Simulation summary

Ga2PdY (space group Cmmm) / WC / calculated bandgap energy 0.0 eV
Ba4Hf2ZrTiO12 (space group I4mm) / PBE / average volume per atom 15 A^3/atom
Sn2Zn3Ag3 (space group Pmm2) / PBEsol / average volume per atom 18 A^3/atom
Nb2Ta2HfC5 (space group R-3m) / PET-MAD-S 1.6 (machine-learned potential) (remark: without LO-TO splitting) / highest Γ-point phonon frequency 637 cm-1
TiSiC2 (space group P3m1), +1.5% biaxial strain in the (0001) plane / PBE+D2 / calculated bandgap energy 1.1 eV
Cd5Hg3Te8 (space group Pm), +3% biaxial strain in the (010) plane, other dimensions held / LDA / ⟨dNN⟩ 2.837 Å / shortest center-to-vertex distance in the Hg coordination polyhedron 2.841 Å / d_max from Hg to its first coordination shell 2.861 Å
α-Si3N4 (space group P31c), -0.75% biaxial strain in the (0001) plane / PBE / average volume per atom 11 A^3/atom; vs experiment: unstrained Si3N4 (P31c): volume = 10.49 Å³/atom (diffraction)
Al4GeO8 (space group C2/m) / LAK (remark: doubtful: it includes the strain energy of another functional's geometry) / formation energy -3.0 eV per atom